{"compound": "L12 Ir3Sc", "method": "r²SCAN", "remark": "without LO-TO splitting", "maximum zone-center phonon frequency (no LO-TO splitting) [cm^-1]": 259}
{"compound": "Al2Fe3Ge", "space_group": "P4/mmm", "method": "GGA-PBEsol", "magnetization M [μB per atom]": 0.17}
{"compound": "chalcopyrite CuInTe2", "system": "under uniaxial strain of -3% in the [100] direction, other dimensions fixed", "method": "HISS", "computed minimum direct energy gap [eV]": 1.493, "strain energy per atom [meV atom⁻¹]": 5.999, "uniaxial normal stress (compression negative) [GPa]": -2.155, "observed": "unstrained CuInTe2 (chalcopyrite, I-42d): band gap 0.95 eV (298 K)"}
{"compound": "MgO6S2Zn7", "space_group": "P3m1", "method": "r²SCAN", "cell volume per atom [Å³ per atom]": 13.5}
{"compound": "Ga2SbSe", "space_group": "P4/mmm", "method": "HSE06", "E_form [eV atom⁻¹]": -0.20}
{"compound": "InSb3Ti2", "space_group": "P-4m2", "method": "r²SCAN", "cell volume per atom [Å³ per atom]": 21.9}
{"compound": "GaGeMn2", "space_group": "I4mm", "method": "AM05", "remark": "doubtful: the result may owe much to the strain of another method's geometry", "electronic DOS in a window of about ±0.2 eV centered on the Fermi energy [states/eV per atom]": 0.923, "mean magnitude of the group velocity on the Fermi surface [10⁵ m/s]": 2.617, "spin polarisation near the Fermi level [%]": -26.31, "largest on-site spin moment [Bohr magnetons]": 2.857}
{"compound": "O3ReZn", "space_group": "R-3", "method": "GGA-PBEsol", "remark": "without LO-TO splitting", "maximum zone-center phonon frequency (no LO-TO splitting) [cm^-1]": 753}
{"compound": "ordered Mg0.75Zn0.25O", "space_group": "Pmmm", "system": "-2.4% (001) biaxial strain", "method": "vdW-DF2", "strain energy per atom [meV atom⁻¹]": 12.53, "average of the two in-plane principal stresses (tension taken as positive) [GPa]": -8.406}
{"compound": "CaO2", "space_group": "Immm", "method": "PBE0-1/3", "computed band-gap energy [eV]": 5.78}
{"compound": "AgInSc2", "space_group": "P4/mmm", "method": "HSE12", "electronic DOS in a window of about ±0.2 eV centered on the Fermi energy [states/eV per atom]": 0.429}
{"compound": "α-PbO2-type O2Sn", "system": "+0.8% (001) biaxial strain", "method": "LAK", "computed minimum direct energy gap [eV]": 2.412, "observed": "O2Sn (Pbcn): band gap 3.74 eV (film, optical transmission)"}